First-principles data

KMg4AsP2 (R-3m, #166) by r2SCAN+rVV10 → formation energy per atom -0.79 eV atom⁻¹
NaMnO2 (sodium manganese(III) oxide) (C2/c, #15) by r2SCAN → volume per atom 10.5 Å3/atom; vs measured: NaMnO2 (C2/m): volume 10.70 Å³/atom (diffraction)
KCuHfTe3 (P2_1/m, #11) by r2SCAN → formation energy per atom -0.92 eV atom⁻¹
Fe2O3 (diiron trioxide) (P4_2/m, #84) by r2SCAN+U → maximum local magnetic moment 3.77 Bohr magnetons, magnetization 0.00 T, E(lowest non-FM order) − E(FM) -297 meV per magnetic atom; vs measured: Fe2O3 (maghemite (gamma)): saturation magnetisation 0.478 T; Fe2O3 (α, R-3c): ordered moment 4.9 μB (for Fe, 4.2 K)